| Compound | Symmetry | Case | Theory | Remark | Result | measured |
|---|---|---|---|---|---|---|
| Ti-Ni-Cu compound Ti₄NiCu₃ | P4mm | - | rMS-RPBEl | - | heat of formation -0.20 eV atom⁻¹ | - |
| yttrium indium nitride (Y₅InN₆) | P2/m | - | PET-OMat-S (machine-learned potential) | without LO-TO splitting | ω_max(Γ) 551 1/cm | - |
| indium aluminum antimonide (InAlSb₂) | R3m | biaxially strained by -1.5% in the (0001) plane | PET-OMAD-S (machine-learned potential) | - | strain-induced change in total energy 4.426 meV atom⁻¹; average in-plane stress (tensile positive) -1.475 GPa | - |
| Hf-Co-Cu compound Hf₂CoCu | Fm3̄m | - | HSE | - | lowest optical-branch frequency at the BZ center (negative for an imaginary mode) 29.13 1/cm | - |
| BeCd₃S₃Te | R3m | - | GGA-PBEsol | - | m_e* 0.16 mₑ | - |
| AuZn5 | P-62m | -1% biaxial strain in the (0001) plane | r2SCAN+rVV10 | - | average volume per atom 14.1 Å³ per atom | - |
| calcium manganese arsenide (CaMn₂As₂) | P2₁/m | - | r²SCAN | doubtful | heat of formation -0.75 eV atom⁻¹ | - |
| SnPtS2Se2 | Imm2 | - | GGA-PBEsol | without LO-TO splitting | ω_max(Γ) 318 1/cm | - |
| Ta-W-Ru compound Ta₄WRu₃ | I4/mmm | - | SevenNet-l3i5 (machine-learned potential) | - | heat of formation -0.30 eV atom⁻¹ | - |
| TaRhIrAl | Pmmm | - | HSEsol | - | average volume per atom 14.6 Å³ per atom | - |
| Mg-Zr-Ti compound Mg₂ZrTi | P4mm | - | OFR2 | - | average volume per atom 20.8 Å³ per atom | - |
| Au-Ni-Sn compound Au₂Ni₃Sn₂ | R3̄m | - | GGA-PBEsol | - | single-crystal elastic constant C33 217.9 GPa; single-crystal elastic constant C44 29.07 GPa; Poisson's ratio ν_H in the Hill approximation 0.383; longitudinal sound speed in the polycrystalline material 4.024 km/s; transverse elastic wave velocity in the polycrystal 1.750 km/s; θ_D from the mean sound velocity 236.4 K | - |
| 1T-PtSe₂ | P3̄m1 | - | r2SCAN+D3(BJ) | - | average volume per atom 21.0 Å³ per atom | volume = 20.18 Å³/atom (diffraction) |
| MoCu2 | Fd-3m | - | HSE | doubtful: it includes the strain energy of another functional's geometry | heat of formation 0.35 eV atom⁻¹ | - |
| silver tin iodide (AgSnI₃) | P1 | - | SevenNet-l3i5+D3(BJ) (machine-learned potential) | doubtful | heat of formation -0.61 eV atom⁻¹ | - |
| silver copper aluminum telluride (AgCuAl₂Te₄) | I4̄2m | - | r²SCAN | - | directionally averaged hole effective mass (harmonic mean) 0.288 mₑ; VRH shear modulus G 21.44 GPa; polycrystalline Young's modulus (Hill) 56.64 GPa; single-crystal elastic constant C11 71.21 GPa; single-crystal elastic constant C12 45.27 GPa | - |
| BeO | P63/m | at 4.5 GPa | HSE06+BSE | - | binding energy E_bind of the lowest momentum-direct exciton 0.813 eV; excitation energy of the lowest-lying bright excitonic state 7.659 eV; BSE refractive index at 589 nm 1.683 | BeO (hexagonal, P63mc) at ambient pressure: refractive index = 1.72 (at 589 nm); BeO (wurtzite, P63mc) at ambient pressure: exciton binding energy = 175 meV |
| magnesite (CMgO₃) | R3̄c | at 10 gigapascals | optPBE-vdW | - | average volume per atom 8.8 Å³ per atom | CMgO3 (R-3c) at ambient pressure: volume = 9.31 Å³/atom (diffraction) |
| Y-Pt-Cu compound Y₂PtCu | Amm2 | using the La₂PtCu cell parameters | LDA (VWN) | - | DOS within ~0.2 eV of E_F 0.719 states/eV per atom; average electron speed at the Fermi level 3.677 10⁵ m/s | - |
| lutetium silicide (LuSi) | Cmcm | - | LDA | - | calculated energy band gap 0.00 eV | band gap = 0 eV (metallic, no gap) |
| molybdenum boride (MoB₂) | Pmmn | - | GGA-PBEsol | - | DOS within ~0.2 eV of E_F 0.196 states/eV per atom; VRH shear modulus G 219.4 GPa; polycrystalline Young's modulus (Hill) 529.0 GPa; Poisson's ratio ν_H in the Hill approximation 0.205; longitudinal sound speed in the polycrystalline material 9.242 km/s; transverse elastic wave velocity in the polycrystal 5.627 km/s | MoB2 (phase not stated): Young's modulus = 569 GPa |
| potassium rubidium platinum hydride (KRb₃Pt₂H₄) | P4̄m2 | - | r2SCAN+D3(BJ)-ATM | - | average volume per atom 25.3 Å³ per atom | - |
| CSi₅ | I4̄m2 | at 2.5 gigapascals | GFN1-xTB (tight binding) | - | average volume per atom 17.5 Å³ per atom | - |
| cubic perovskite BaO₃Zr | - | [110], [001] shear strain component = +3% | GGA-PBEsol | - | strain-induced change in total energy 3.506 meV atom⁻¹; shear stress σ_s 2.563 GPa | - |
| iridium rhodium silicide (Ir₅RhSi₄) | C2/m | - | GGA-PBEsol | - | lowest optical-branch frequency at the BZ center (negative for an imaginary mode) 82.55 1/cm | - |
| GeSi3 | Fmm2 | - | HSE | - | calculated minimum direct band gap 0.928 eV | - |
| calcium magnesium telluride (CaMg₃Te₄) | Pm3̄m | - | optB88-vdW | - | heat of formation -1.12 eV atom⁻¹ | - |
| Li₂RaS₄Si | I4̄2m | - | optB86b-vdW | - | calculated minimum direct band gap 2.765 eV | - |
| NaCuAsO4 | I-4 | - | MACE-MPA-0 (machine-learned potential) | - | average volume per atom 14.7 Å³ per atom | NaCuAsO4 (P21/c): volume = 12.06 Å³/atom (293 K, diffraction) |
| Cd-Ag compound Cd₂Ag₃ | Immm | - | r²SCAN | without LO-TO splitting | ω_max(Γ) 141 1/cm | - |
| Mg-Al-Ga compound Mg₆AlGa | P4/mmm | using the Mg₆AlSn cell parameters | HSE | - | calculated energy band gap 0.00 eV | - |
| Mn-Rh-In compound Mn₂RhIn | F4̄3m | using the Mn₂CoIn cell parameters | GGA-PBEsol | - | lowest optical-branch frequency at the BZ center (negative for an imaginary mode) 180.1 1/cm | - |